| formula | space group | system | functional | remark | result | experimental value |
|---|---|---|---|---|---|---|
| rock-salt CaSe | Fm-3m | - | DFT (r2SCAN) | - | volume 26 Å³ per atom | - |
| scandium yttrium aluminum oxide ScYAl₂O₆ | P3̄m1, no. 164 | +0.8% biaxial strain in the (11-20) plane | DFT-PBEsol | - | hole mass (harmonic mean over directions) 1.159 m_e; energy relative to the unstrained cell 1.271 meV/atom; mean in-plane stress, positive in tension 2.431 GPa | - |
| As₂Ge₂Te₅ | P3̄m1, no. 164 | +1.5% uniaxial strain along [11-20], other dimensions held | HSE06@PBE | doubtful: the k-points may have missed a band edge, or a crossing of bands | calculated smallest direct gap 0.631 eV | - |
| hafnium platinum sulfide HfPtS₄ | P2/m, no. 10 | - | PBE+D3(BJ) | - | electron effective mass 0.45 electron masses | - |
| sodium silver telluride NaAgTe | P4/nmm, no. 129 | - | DFT (r2SCAN) | - | hole mass (harmonic mean over directions) 0.290 m_e; shear modulus (Hill average) 13.48 GPa; Young's modulus (Hill average) 35.45 GPa; elastic constant C11 62.41 GPa; elastic constant C12 10.14 GPa | - |
| Li₂O₆TeZr | R3, no. 146 | - | SevenNet-0 (machine-learned potential) | - | volume 11 Å³ per atom | volume = 10.70 Å³/atom (diffraction) |
| ST12 Ge | - | +1.5% uniaxial strain along [110] | Tersoff (force field) | - | volume 22 Å³ per atom | unstrained Ge (P43212): volume = 20.45 Å³/atom (diffraction) |
| Na₃S₄Sb | I4̄3m, no. 217 | +2% uniaxial strain along [111] | DFT (LDA) | - | mean electronic relative permittivity 5.228; long-wavelength refractive index (mean over directions) 2.287 | - |
| Ag-Cu-Sn compound Ag₅CuSn₂ | Pmm2, no. 25 | +1% uniaxial strain along [010] | DFT (r2SCAN) | - | volume 18 Å³ per atom | - |
| BaSrZr2O6 | Pmm2 | - | DFT (LDA) | doubtful | hole mass (harmonic mean over directions) 1.403 m_e | - |
| alpha-MnS | - | - | DFT-PBE | not the ground state; without LO-TO splitting | highest zone-center phonon 228 cm⁻¹ | highest zone-centre phonon = 185 cm⁻¹ (rock salt, infrared reflectance) |
| hafnium tin selenide HfSnSe₄ | P4/mmm, no. 123 | - | SCAN | - | density of states within about 0.2 eV of the Fermi level 0.556 states/eV per atom | - |
| Fe-Ni compound Fe₄Ni | I4/mmm, no. 139 | - | PET-OMat-S (machine-learned potential) | - | shear modulus (Hill average) 55.18 GPa; Young's modulus (Hill average) 146.7 GPa; elastic constant C11 172.1 GPa; elastic constant C12 138.6 GPa; elastic constant C13 119.6 GPa; elastic constant C33 187.4 GPa | - |
| CsCl-type RuV | - | +2% biaxial strain in the (001) plane | DFT (LDA) | - | density 9.684 g/cm³; mean distance to the nearest neighbour 2.569 Å; shortest distance from Ru to its first shell of neighbours 2.569 Å; longest distance from Ru to its first shell of neighbours 2.569 Å; strain normal to the (001) plane -2.506 % | - |
| cadmium chloride CdCl₂ | - | two-dimensional (2D) nanosheet | DFT-PBEsol | - | mean distance to the nearest neighbour 2.623 Å; height between the outermost atoms 2.868 Å; lattice constant a 3.805 Å; mean distance from the Cl site to its 3 nearest neighbours 2.623 Å | - |
| tin molybdenum rhenium sulfide SnMo₂ReS₈ | P6̄m2, no. 187 | - | DFT-PBEsol | - | magnetic moment 0.0 μB per atom | - |